DFT results

We ran PET-OMat-S (machine-learned potential) on MnP-type FeP in Pnma (+3.38% shear strain between [010] and [001]) and found that its strain energy E_s is 6.273 meV per atom and its shear stress component is 5.189 GPa.
We ran PET-MAD-S 1.6 (machine-learned potential) on Na9Sn4 in Cmcm (+2% biaxial strain in the (001) plane) and found that its strain energy E_s is 3.666 meV per atom and its average of the two in-plane principal stresses (tension taken as positive) is 1.002 GPa.
When Be2C in Fm-3m (+1.5% uniaxial strain along [110]) is calculated with GGA-PBE, the V/N is 7 Å³/atom. In the lab, unstrained Be2C (Fm-3m) shows a volume of 6.77 Å³/atom (diffraction).
We ran GGA-PBE on ZnCdTe2 in R3m and found that its computed band-gap energy is 0.6 eV.
We ran GGA-PBE on MgZnS2 in R-3m and found that its calculated density is 3.702 g cm⁻³, its average nearest-neighbor distance is 2.573 Å, its lattice parameter a is 3.658 Å, its c-axis length is 17.86 Å and its Mg-site bond length averaged over the 6 nearest neighbours is 2.607 Å.
We ran GGA-PBEsol on W2Co2CS in Pmn21 and found that its electronic density of states near the Fermi level (within about 0.4 eV) is 0.631 states/eV per atom.
We ran PBE+D3(BJ) on S (elemental sulfur) in P3₁21 and found that its computed band-gap energy is 1.7 eV. As measured, S (Fddd) has a band gap of 2.65 eV (298 K).
When MgGeSn₄O₆ in P4mm is calculated with rev-vdW-DF2, the computed band-gap energy is 0.8 eV.